Gd2S3 [Pnma]; r2SCAN and PBEsol; electronic permittivity: 9.19; ionic permittivity: 12.0; refractive index: 3.03; birefringence: 0.083; reflectance below the gap: 0.254; electronic polarisability: 19.4 Å³ per formula unit
O6RhSr2Ta [I4/m]; r2SCAN (remark: has imaginary modes); electronic permittivity: 5.65; refractive index: 2.38; birefringence: 0.004; reflectance below the gap: 0.166; electronic polarisability: 18.2 Å³ per formula unit; highest polar longitudinal frequency: 771 cm-1
InNaS2 [R-3m]; r2SCAN; electronic permittivity: 5.34; ionic permittivity: 8.42; refractive index: 2.31; birefringence: 0.323; reflectance below the gap: 0.157; electronic polarisability: 11.9 Å³ per formula unit
Ge2S14Y6Zn [P3]; r2SCAN; electronic permittivity: 6.79; ionic permittivity: 9.95; refractive index: 2.61; birefringence: 0.042; reflectance below the gap: 0.198; electronic polarisability: 76.5 Å³ per formula unit
Cr4NiSe8Zn [F-43m]; HSE06; electronic permittivity: 9.91; refractive index: 3.15; birefringence: 0.000; reflectance below the gap: 0.268; electronic polarisability: 51.2 Å³ per formula unit
AgInLa2S5 [Cmc21]; r2SCAN; electronic permittivity: 7.53; ionic permittivity: 14.8; refractive index: 2.74; birefringence: 0.048; reflectance below the gap: 0.217; electronic polarisability: 33.4 Å³ per formula unit
YMnGaO5 [Pbam]; HSE06; electronic permittivity: 4.70; refractive index: 2.17; birefringence: 0.235; reflectance below the gap: 0.136; electronic polarisability: 11.5 Å³ per formula unit
O2Sc2Se [P63/mmc]; HSE06; electronic permittivity: 5.91; refractive index: 2.43; birefringence: 0.000; reflectance below the gap: 0.174; electronic polarisability: 10.6 Å³ per formula unit
BaAg2SiTe3S [Cm]; HSE06; electronic permittivity: 7.05; refractive index: 2.66; birefringence: 0.262; reflectance below the gap: 0.205; electronic polarisability: 37.6 Å³ per formula unit
Li8O6Pb [R-3]; r2SCAN; electronic permittivity: 3.40; ionic permittivity: 8.63; refractive index: 1.84; birefringence: 0.043; reflectance below the gap: 0.088; electronic polarisability: 14.6 Å³ per formula unit
Ca3Fe2Ge3O12 garnet; r2SCAN+U and HSE06; electronic permittivity: 3.72; ionic permittivity: 7.86; refractive index: 1.93; birefringence: 0.000; reflectance below the gap: 0.101; electronic polarisability: 26.7 Å³ per formula unit; vs expt.: refractive index = 1.932 (powder, at 589 nm, grain immersion)
Cu3O6W [Pa-3]; HSE06; electronic permittivity: 4.48; refractive index: 2.12; birefringence: 0.000; reflectance below the gap: 0.128; electronic polarisability: 15.0 Å³ per formula unit